Computed values

Task: estimate the r2SCAN meta-GGA result for wurtzite CdSe.
Answer: lattice constant a 4.343 Å and cell parameter along the c axis 7.075 Å
Measurements on it find a = 4.3, c = 7.002 Å (wurtzite).

Q: What does rev-vdW-DF2 give for CeNi2Al3 (P6/mmm)?
A: The lattice constant a is 5.266 Å and the cell parameter along the c axis is 4.022 Å.
Experiment gives CeNi2Al3 (P6/mmm) a = 5.329, c = 4.052 Å (polycrystal, powder X-ray diffraction).

Task: estimate the LAK result for MnP-type IrSi (Pnma).
Answer: lattice constant a 5.601 Å, length of lattice vector b 3.201 Å and cell parameter along the c axis 6.370 Å
Experiment gives it a = 5.546 Å (powder, on the paper's own axes).

Q: What does DFT (PBE) give for CaC2 (I4/mmm)?
A: The lattice constant a is 3.888 Å and the cell parameter along the c axis is 6.387 Å.
In the lab, CaC2 (I4/mmm) shows a = 3.88, c = 6.38 Å (C11).

Q: What does r²SCAN+rVV10 give for NaVSi2O6 pyroxene?
A: The lattice constant a is 9.623 Å, the length of lattice vector b is 8.670 Å, the cell parameter along the c axis is 5.274 Å and the lattice angle β is 106.39 degrees.
Experimentally, it has a = 9.634, b = 8.741, c = 5.296 Å (on the paper's own axes).

Q: What does OFR2 give for monoclinic Cu2GeS3?
A: The lattice constant a is 6.394 Å, the length of lattice vector b is 11.159 Å, the cell parameter along the c axis is 6.423 Å and the lattice angle β is 109.04 degrees.
Experiment gives Cu2GeS3 (Cc) a = 6.449, b = 11.319, c = 6.428 Å (on the paper's own axes).

Task: estimate the revPBE+D3 result for Laves phase RbBi2.
Answer: lattice constant a 9.517 Å
When it is measured, a = 9.601 Å (C15 Cu2Mg type).

Task: estimate the BEEF-vdW result for kyawthuite (BiSbO4).
Answer: lattice constant a 12.202 Å, length of lattice vector b 5.003 Å, cell parameter along the c axis 5.638 Å and lattice angle β 104.49 degrees
Experiment gives it b = 4.889 Å (powder XRD, on the paper's own axes).

Q: What does rev-vdW-DF2 give for rhombohedral Sm?
A: The lattice constant a is 3.603 Å and the cell parameter along the c axis is 26.007 Å.
Experimentally, Sm (R-3m) has a = 3.628, c = 26.231 Å (Sm type, 298 K).

Task: estimate the revPBE result for α-ThC2 (C2/c).
Answer: lattice constant a 6.752 Å, length of lattice vector b 4.272 Å, cell parameter along the c axis 6.771 Å and lattice angle β 103.40 degrees
Experimentally, it has a = 6.691, b = 4.231, c = 6.744 Å (monoclinic C2/c, powder, on the paper's own axes).

Task: estimate the rVV10 result for rock-salt ScN (Fm-3m).
Answer: lattice constant a 4.530 Å
Experiment gives ScN (Fm-3m) a = 4.5 Å (rock salt).

Q: What does vdW-DF-cx give for CsLu7S11 (Cmce)?
A: The lattice constant a is 15.107 Å, the length of lattice vector b is 13.253 Å and the cell parameter along the c axis is 18.643 Å.
In experiments on CsLu7S11 (Cmce), a = 15.228, b = 13.357, c = 18.777 Å (293 K, diffraction, on the paper's own axes).

Q: What does B3LYP give for ordered chalcopyrite ZnSnP2?
A: The lattice constant a is 5.752 Å and the cell parameter along the c axis is 11.500 Å.
In experiments on ZnSnP2 (I-42d), a = 5.65, c = 11.3 Å.

Task: estimate the r2SCAN meta-GGA result for spinel CdCr2S4 (Fd-3m).
Answer: lattice constant a 10.291 Å
Experimentally, it has a = 10.247 Å (cubic spinel, 300 K, X-ray diffraction).

Q: What does HSE06 hybrid DFT give for half-Heusler TiPtSn?
A: The lattice constant a is 6.167 Å.
Experiment gives it a = 6.16 Å (diffraction).

Task: estimate the DFT-LDA result for spinel ZnGa2O4.
Answer: lattice constant a 8.247 Å
In the lab, it shows a = 8.334 Å (cubic normal spinel).

Task: estimate the DFT (PBE) result for Ag3PO4 (P-43n).
Answer: lattice constant a 6.109 Å
As measured, it has a = 6 Å (cubic, H2_1 type).

Q: What does DFT (PBEsol) give for wurtzite InN (P6_3mc)?
A: The lattice constant a is 3.537 Å and the cell parameter along the c axis is 5.713 Å.
As measured, it has a = 3.548, c = 5.703 Å.

Q: What does r2SCAN meta-GGA give for Na7Co2O6 (C2/c)?
A: The lattice constant a is 14.561 Å, the length of lattice vector b is 5.709 Å, the cell parameter along the c axis is 10.491 Å and the lattice angle β is 105.27 degrees.

Task: estimate the r²SCAN0 result for gillespite (BaFeSi4O10).
Answer: lattice constant a 7.514 Å and cell parameter along the c axis 16.116 Å
Measurements on it find a = 7.516, c = 16.077 Å (diffraction).

Q: What does DFT (PBE) give for MgZn2-type ScFe2?
A: The lattice constant a is 4.910 Å and the cell parameter along the c axis is 8.055 Å.
In experiments on it, a = 4.974, c = 8.135 Å (300 K, powder XRD).

Q: What does MS2 give for monazite LaPO4?
A: The lattice constant a is 6.474 Å, the length of lattice vector b is 7.087 Å, the cell parameter along the c axis is 8.261 Å and the lattice angle β is 126.18 degrees.
As measured, it has a = 6.839, b = 7.075, c = 6.508 Å (monazite, P21/n setting, powder XRD, on the paper's own axes).

Q: What does DFT (PBE) give for Co3S4 (Fd-3m)?
A: The lattice constant a is 9.298 Å.
Experiment gives Co3S4 (Fd-3m) a = 9.401 Å (linnaeite, spinel type, 298 K, X-ray diffraction).

Task: estimate the optB86b-vdW result for Li2GeO3 (Cmc21).
Answer: lattice constant a 9.628 Å, length of lattice vector b 5.475 Å and cell parameter along the c axis 4.884 Å
Experimentally, it has a = 9.634, b = 5.481, c = 4.843 Å (diffraction, on the paper's own axes).